silicon carbide (SiC) (P3m1, no. 156) by HSE06 hybrid DFT → computed widest gap in the density of states around EF 2.655 eV, computed E_gap (HOMO-LUMO) 2.655 eV; vs lab value: SiC (6H, P63mc): band gap = 3.0 eV (UV-Vis-NIR transmission)
Y4Ni2InSn4 (P-1, no. 2), neutral native indium interstitial (In(i)), 33-atom cell by r2SCAN meta-GGA → electronic DOS in a window of about ±0.4 eV centered on the Fermi energy 0.462 states/eV per atom
A15 V3Au (Pm-3n), As substituting for V, 1 in 24 by HSE06 hybrid DFT → electronic DOS in a window of about ±0.4 eV centered on the Fermi energy 0.767 states/eV per atom
(110) RhNiCuGa surface (F-43m, no. 216), 6.1 Å film by EV93 → electronic DOS in a window of about ±0.2 eV centered on the Fermi energy 0.937 states/eV per atom
(110) LiPdH surface (P4/mmm, no. 123), 3.9 Å film by r2SCAN meta-GGA → separation of the film's two opposite outermost atomic planes 2.499 Å, minimum distance between any two atoms 1.961 Å
(100) NpOS surface (P4/nmm, no. 129), 9.4 Å film by GGA-PBEsol → surface energy 0.97 J/m2
(100) Pd2Au5Ag2 surface (C2/m, no. 12), 8.5 Å film by HISS (remark: doubtful) → WF 4.79 eV
Cu3In (I4/mmm, no. 139), copper-site palladium (Pd(Cu)) (site 2 of 2), 1 in 24 by r2SCAN meta-GGA → electronic DOS in a window of about ±0.4 eV centered on the Fermi energy 0.269 states/eV per atom
(110) Rh8Pt surface (I4/mmm, no. 139), 11.4 Å film by TM → electronic DOS in a window of about ±0.2 eV centered on the Fermi energy 1.508 states/eV per atom
Mg2FeGa3 (Cmcm) by r2SCAN meta-GGA → E_f -0.15 eV/atom
Ni5AgIn9 (P31m), Cd substituting for In (next to 1 Ag, 6 In and 4 Ni), 11.1% Cd by AM05 → electronic DOS in a window of about ±0.4 eV centered on the Fermi energy 0.346 states/eV per atom
BaSnRhGe2 (Fmm2, no. 42) by GGA-PBEsol → electronic DOS in a window of about ±0.4 eV centered on the Fermi energy 0.414 states/eV per atom, G_VRH 40.19 GPa, Young's modulus (Voigt–Reuss–Hill average) 103.9 GPa, νH 0.292, longitudinal wave velocity of the polycrystalline aggregate 4.276 km/s, polycrystalline transverse sound velocity 2.317 km/s